DFT results

crystal & space group & system & theory & remark & result & experiment \\
\hline
orthorhombic Bi$_{2}$GeO$_{5}$ & Cmc2$_{1}$ & +3% biaxial strain in the (001) plane & HSE06 & - & calculated smallest direct gap 3.830 eV & Bi2GeO5 (orthorhombic, Cmc21): optical gap 3.35 eV (powder, nanostructure, from absorption edge near 370 nm, nanosheet microflowers, UV-vis diffuse reflectance) \\
delafossite ScCuO2 & R-3m & +4.5% biaxial strain in the (0001) plane, other dimensions held & B1WC & - & calculated smallest direct gap 3.673 eV & unstrained ScCuO2 (3-layer polytype, R-3m): optical gap 3.88 eV (powder, UV-vis absorption spectra) \\
tetragonal SrCu$_{2}$O$_{2}$ & I4$_{1}$/amd & -1% biaxial strain in the (100) plane & HSE06 & - & calculated smallest direct gap 3.233 eV; hole mass (harmonic mean over directions) 0.884 m_e; energy relative to the unstrained cell 1.644 meV/atom; mean in-plane stress, positive in tension -1.796 GPa & unstrained SrCu2O2 (I41/amd): band gap 3.3 eV \\
triclinic C$_{6}$H$_{10}$N$_{22}$O$_{4}$ & P$\bar{1}$ & at 3 GPa & r2SCAN+D3(BJ) & - & calculated smallest direct gap 2.797 eV & - \\
HfZr3O8 & P-4m2 & - & PBE0@PBE & - & calculated smallest direct gap 6.900 eV & - \\
tetragonal ordered Si$_{0.125}$Ge$_{0.875}$ & P$\bar{4}$m2 & -1.5% uniaxial strain along [001] & r2SCAN & - & calculated smallest direct gap 0.622 eV & - \\
tetragonal Al$_{7}$AsSb$_{6}$ & I$\bar{4}$m2 & - & CAM-B3LYP & doubtful: the k-mesh, or the interpolation on it, may be too coarse & calculated smallest direct gap 5.962 eV & - \\
monoclinic CdHgZn$_{2}$Te$_{4}$ & Pm & - & CAM-B3LYP & - & calculated smallest direct gap 3.730 eV & - \\
Ag2BiAsSe4 & Imma & - & HSE06 & doubtful & calculated smallest direct gap 1.326 eV & - \\
ZnCN2 & P63/mmc & - & EV93 & - & calculated smallest direct gap 2.106 eV & - \\
PoBiBr & P3m1 & +2% uniaxial strain along [11-20] & HSE06+D3 & - & calculated smallest direct gap 1.183 eV; median energy of the optical transitions 3.845 eV; energy relative to the unstrained cell 0.975 meV/atom; uniaxial stress, positive in tension 0.775 GPa & - \\
trigonal HfSn$_{4}$Se$_{10}$ & P$\bar{3}$m1 & +1% biaxial strain in the (0001) plane, other dimensions held & HSE06@PBE & - & calculated smallest direct gap 1.620 eV & - \\